Calculated properties

compound & space group & system & theory & remark & result & measured \\
\hline
ZrTiN2 & R-3m & - & r2SCAN & - & computed band gap 0.00 eV & - \\
zirconium nitride (Zr$_{7}$N$_{8}$) & No. 42 & - & r2SCAN & - & incompressibility 225 GPa & - \\
trigonal SiCH2 & P3m1, no. 156 & - & r2SCAN & - & ion-clamped dielectric constant (r²SCAN) 3.60 & - \\
iron silicide (Fe$_{3}$Si) & No. 221 & - & r2SCAN & - & atomic volume 11.6 Å³ per atom & Fe3Si (Fm-3m): volume = 11.34 Å³/atom (diffraction) \\
TiCoZn$_{2}$ intermetallic & No. 139 & (001) slab & r2SCAN & perhaps lowered by a distortion & surface energy per unit area 1.72 J/m2 & - \\
TlAsO3 & R-3 & - & G0W0@r2SCAN & - & computed G₀W₀ gap 3.98 eV & - \\
Hf$_{3}$Ni$_{7}$ intermetallic & No. 2 & - & r2SCAN & - & magnetic moment per atom 0.00 μB per atom & - \\
zirconium nitride (Zr$_{16}$N$_{17}$) & No. 166 & - & r2SCAN & - & magnetic moment per atom 0.00 μB per atom & - \\
(010)-oriented Ag1 As1 Se1 surface & No. 62 & - & r2SCAN+rVV10 & - & surface energy per unit area 0.46 J/m2 & - \\
barium tantalum oxide (Ba$_{7}$Ta$_{8}$O$_{24}$) & No. 139 & neutral oxygen vacancy, O-rich growth conditions & r2SCAN & - & formation energy E$_{f}$ 6.95 eV & - \\
neodymium indium boride (Nd$_{3}$InB$_{24}$) & No. 229 & - & r2SCAN & - & crystallographic density D$_{x}$ 4.67 g/cm^3; energy relative to competing phases 33 meV per atom; DOS(E$_{F}$) 0.08 per eV per atom & - \\
Fe$_{2}$CoRhPd intermetallic & No. 107 & - & r2SCAN & - & atomic volume 13.0 Å³ per atom & - \\